Computed values

With rVV10, we obtain for Re4S5Se3 (space group P3m1) (on the lattice of W4S5Se3) an electronic density of states near the Fermi level (within about 0.4 eV) of 0.913 states/eV per atom, a DOS spin polarization near EF of 7.99 % and a largest local spin magnetic moment μ_spin of 0.407 μ_B. Calculations on Nb2CN (space group Amm2) with SOGGA yield an electronic density of states near the Fermi level (within about 0.4 eV) of 0.382 states/eV per atom. With vdW-DF-C09, we obtain for VAu4 (space group C2/m) an electronic density of states near the Fermi level (within about 0.4 eV) of 0.752 states/eV per atom and a largest local spin magnetic moment μ_spin of 2.162 μ_B. In the lab, VAu4 (I4/m) shows an ordered moment of 1 μB (for V, pulsed-field magnetization). Calculations on Ti2TaMoNb2C6 (space group C2) (-1% biaxial strain in the (001) plane) with DFT (r2SCAN) yield an electronic density of states near the Fermi level (within about 0.4 eV) of 0.320 states/eV per atom, a strain energy of 4.314 meV per atom and a mean biaxial stress (tension positive) of -6.563 GPa. With DFT (LDA), we obtain for SnZr3STe7 (space group P3m1) an electronic density of states near the Fermi level (within about 0.4 eV) of 0.365 states/eV per atom. Calculations on La3In2 (space group Immm) with rev-vdW-DF2 yield an electronic density of states near the Fermi level (within about 0.4 eV) of 1.055 states/eV per atom. Calculations on Ba2Au4ZnGaIn2 (space group C222) with DFT (r2SCAN) yield an electronic density of states near the Fermi level (within about 0.4 eV) of 0.521 states/eV per atom, a maximum phonon frequency at Γ (simulation cell) of 152.1 cm⁻¹ and an E_mix (ref. BaAu2ZnIn and BaAu2GaIn, both I-4m2) of 2.037 meV per atom. With DFT-PBEsol, we obtain for MgAuSb (space group F-43m) (remark: doubtful) an electronic density of states near the Fermi level (within about 0.4 eV) of 0.172 states/eV per atom. With vdW-DF2, we obtain for Ru3WO8 (space group Immm) an electronic density of states near the Fermi level (within about 0.4 eV) of 0.485 states/eV per atom. Calculations on ZrMoS4 (space group Pm) with DFT (LDA) yield an electronic density of states near the Fermi level (within about 0.4 eV) of 0.611 states/eV per atom. Calculations on W2RuAl3 (space group P63/mmc) with rev-vdW-DF2 yield an electronic density of states near the Fermi level (within about 0.4 eV) of 0.488 states/eV per atom. Calculations on PdSi (space group P4/nmm) with DFT (r2SCAN) yield an electronic density of states near the Fermi level (within about 0.4 eV) of 0.245 states/eV per atom. With HISS, we obtain for Hf4Nb4Ni3Pd (space group I4mm) an electronic density of states near the Fermi level (within about 0.4 eV) of 0.603 states/eV per atom. Calculations on GeSi5C5Sn (space group P3m1) (at 10 GPa) with hybrid DFT (HSE06) yield an electronic density of states near the Fermi level (within about 0.4 eV) of 0.096 states/eV per atom. Calculations on Ga4Sb3P (space group P-43m) with optB88-vdW yield an electronic density of states near the Fermi level (within about 0.4 eV) of 0.078 states/eV per atom. With rev-vdW-DF2, we obtain for Te (space group Cmmm) an electronic density of states near the Fermi level (within about 0.4 eV) of 0.619 states/eV per atom.